First-principles data

We ran HSE06 on trigonal HgMg3Se3Te (P3m1) and found that its lattice constant a is 4.349 Å, its lattice constant c is 13.99 Å, its density is 4.624 g/cm³, its mean distance to the nearest neighbour is 2.627 Å, its shortest distance from Hg to its first shell of neighbours is 2.670 Å and its longest distance from Hg to its first shell of neighbours is 2.769 Å.
We ran r2SCAN on orthorhombic VPd2 (Immm) (uniaxial strain ε = -2.4% along [001]) and found that its lattice constant a is 2.714 Å, its lattice constant b is 3.839 Å, its lattice constant c is 8.064 Å, its density is 10.43 g/cm³, its mean distance to the nearest neighbour is 2.667 Å and its shortest distance from V to its first shell of neighbours is 2.699 Å. Measurements on VPd2 (Immm) find a = 2.75, b = 3.751, c = 8.25 Å (diffraction, on the paper's own axes).